When niobium phosphide (NbP) [No. 109] is calculated with PET-MAD-S 1.6 (machine-learned potential), the enthalpy of formation is -1.1 eV atom⁻¹.
When ordered Sr0.5Ca0.5F2 [No. 166] is calculated with r²SCAN (remark: doubtful: it includes the strain energy of another functional's geometry), the enthalpy of formation is -4.2 eV atom⁻¹.
We ran PBE on Nd3Mn9Sn3Ge2 [No. 38] and found that its lattice parameter a is 3.913 angstrom, its lattice parameter b is 17.06 angstrom and its cell length c is 9.715 angstrom.
When GaAl2Sb3 [No. 119] (+1% [001] uniaxial strain) is calculated with MACE-MPA-0 (machine-learned potential) (remark: without LO-TO splitting), the highest optical phonon frequency at Γ is 291 cm^-1.
When SnZnO2 [No. 156] is calculated with MACE-MPA-0 (machine-learned potential) (remark: doubtful: it relaxed to a cell whose proportions differ from the given one's by over 8%), the elastic stiffness constant C11 is 122.8 GPa, the elastic stiffness constant C12 is 60.92 GPa, the elastic stiffness constant C13 is 4.94 GPa, the elastic stiffness constant C33 is 22.31 GPa and the elastic stiffness constant C44 is -3.87 GPa.
When PdNi7Ge4Si4 [No. 6] is calculated with PBEsol, the average volume per atom is 13 Å^3/atom.
When ScInN2 [P4/mmm] (+3.6% uniaxial strain along [110]) is calculated with r²SCAN, the average volume per atom is 12 Å^3/atom.
When dhcp aluminum [No. 194] is calculated with PET-OMAD-S (machine-learned potential) (remark: without LO-TO splitting), the highest optical phonon frequency at Γ is 315 cm^-1.
We ran LDA on TlAlNP [R3m] and found that its enthalpy of formation is -0.3 eV atom⁻¹.
In the lab, CoFe (Pm-3m) shows a saturation moment per atom of 2.5 μB (ordered CsCl type, 298 K, atomically ordered, approximate value). We ran RPBE on B2 CoFe [No. 221] and found that its net spin moment is 2.2 μB/atom.
When WTiS3Te [No. 156] is calculated with PBE+D3(BJ), the enthalpy of formation is -0.9 eV atom⁻¹.
When a two-dimensional (2D) nanosheet of AuHO2 is calculated with PBE0@PBE (remark: doubtful), the conduction band minimum below the vacuum level is 4.2 eV.
We ran PET-OMAD-S (machine-learned potential) on RbNaCO3 [P3m1] and found that its average volume per atom is 16 Å^3/atom.
We ran PBEsol on ZrTa2Nb3N6 [No. 8] (-1.5% [001] uniaxial strain) and found that its maximum first-shell Nb–neighbour separation r_max is 2.238 angstrom and its average lateral strain is 0.390 %.
When ordered Cd0.8Hg0.2Te [No. 44] is calculated with MACE-MPA-0 (machine-learned potential), the lowest Γ-point phonon frequency excluding acoustic modes (imaginary reported as negative) is 24.52 cm^-1.
We ran MACE-MPA-0 (machine-learned potential) on LiCdPtSn [No. 216] (remark: without LO-TO splitting) and found that its highest optical phonon frequency at Γ is 281 cm^-1.
We ran PBEsol on ordered In0.5Ga0.5AlO3 [No. 146] (+3% [11-20] uniaxial strain) and found that its average volume per atom is 10 Å^3/atom.
We ran PBEsol on cubic BZO (remark: doubtful) and found that its mh* (harmonic average over directions) is 1.169 m_0.
When ordered Mg0.5Zn0.5O [No. 123] ((001) in-plane biaxial strain of +1.5%) is calculated with vdW-DF-cx, the energy difference ΔE with respect to the unstrained lattice is 4.040 meV per atom and the mean in-plane normal stress in the tension-positive convention is 4.329 GPa.
We ran r²SCAN on Al5BN6 [No. 156] (at 5 GPa) and found that its effective mass of electrons is 0.38 m_0.
When Hf2Zr2C3N [No. 166] ((0001) in-plane biaxial strain of +1.2%) is calculated with PBE, the mean density of states in a window of roughly ±0.2 eV centred on EF is 0.168 states/eV per atom, the energy difference ΔE with respect to the unstrained lattice is 5.806 meV per atom and the mean in-plane normal stress in the tension-positive convention is 6.073 GPa.
We ran PBEsol on NbWTi2O8 [No. 10] and found that its mean density of states in a window of roughly ±0.4 eV centred on EF is 0.489 states/eV per atom.
We ran LAK on Pd3Ge [Pm-3m] (remark: doubtful) and found that its mean density of states in a window of roughly ±0.2 eV centred on EF is 0.242 states/eV per atom.
We ran optB88-vdW on Ti2NbN3 [No. 139] ((001) in-plane biaxial strain of +0.75%) and found that its mean density of states in a window of roughly ±0.2 eV centred on EF is 0.453 states/eV per atom.
When unstrained Cu2CoSnS4 (I-42m) is measured, the volume is 19.63 Å³/atom (diffraction). We ran PBEsol on CCoTS (Cu2CoSnS4) [No. 42] ((001) in-plane biaxial strain of +2%) and found that its average volume per atom is 19 Å^3/atom.
We ran WC on fluorite-type PtIn2 and found that its mean density of states in a window of roughly ±0.2 eV centred on EF is 0.372 states/eV per atom and its ⟨vF⟩ is 11.53 10⁵ m/s.
We ran MACE-MPA-0 (machine-learned potential) on TlGaSeTe [Amm2] and found that its largest normal-mode wavenumber at the simulation cell's Brillouin-zone center is 232.6 cm^-1 and its energy relative to the ordered Fmmm structure is -1.100 meV per atom.
When PtSn2 [No. 225] (same cell size and shape as PtGa2) is calculated with PET-MAD-S 1.6 (machine-learned potential), the K0 is 355 GPa.
When NbAsI [No. 8] (-3% [100] uniaxial strain) is calculated with PBE, the average volume per atom is 26 Å^3/atom.
Experimentally, unstrained TiO2 (phase not stated) has a band gap of 3.2 eV (bulk). We ran PBE0 on titania (TiO2) [No. 141] (same cell size and shape as HfO2) and found that its calculated energy gap is 3.9 eV.
Experiment gives SnO2 (P42/mnm) a band gap of 3.5 eV (n-type electrode). When rutile SnO2 [P42/mnm] is calculated with GW (G0W0 from PBE), the calculated energy gap is 2.7 eV.
In experiments on CaGa2 (P63/mmc), the formation enthalpy is -0.402 eV per atom (give or take 0.05, at 298 K, by liquid-gallium solution calorimetry). When CaGa2 [No. 194] is calculated with optB88-vdW, the enthalpy of formation is -0.6 eV atom⁻¹.